SnZn₂SiP₄ (I4̄); Boltzmann equation in the hybrid HSE06; ratio of coherences' conductivity κ_C to total lattice thermal conductivity at 300 K (Boltzmann equation, HSE06): 0.27 %; max/min LTC anisotropy at 300 K (DFT-HSE06 + BTE): 1.10; phonon thermal conductivity κ_ph in the direction where it is lowest, from the Boltzmann equation with HSE06 at 300 K: 25.79 W m-1 K-1; average phonon linewidth-to-frequency ratio at 300 K from the Boltzmann transport equation with HSE06: 0.80 %; directionally averaged HSE06 κ_L at 300 K: 27.6 W m-1 K-1
ZnCu₄Ni₃ (P4mm); DFT-r2SCAN; root mean square Fermi velocity: 3.58 10⁵ m/s; plasma energy along the a direction: 4.92 eV; b-axis plasma frequency: 4.92 eV; c-axis plasma frequency: 4.86 eV
Pt₁₂Mg₃Sb (P4/mmm); DFT-r2SCAN; Drude plasma frequency calculated with r2SCAN: 4.10 eV; ρ(300 K) for 8 nm × 8 nm wire from r2SCAN: 37.4 μΩ·cm; electrical resistivity due to phonon scattering at 77 K, calculated with Ziman's formula and the r2SCAN functional: 6.75 μΩ·cm; τ_Drude(300 K): 8.8 fs; r2SCAN phonon-limited TCR at 300 K: 0.346 % per K; ρ_max/ρ_min over crystal directions in r2SCAN: 2.21
strontium copper tellurate (I4/m); DFT-r2SCAN (remark: the magnetic order is undecided); maximum local magnetic moment: 0.69 μ_B; saturation magnetisation μ_0M_s: 0.09 T; energy gain of the FM state over the most stable alternative spin configuration: 0.0 meV per magnetic atom; vs observed: ordered moment 0.69 μB (tetragonal double perovskite, powder, for Cu, 1.5 K, neutron diffraction)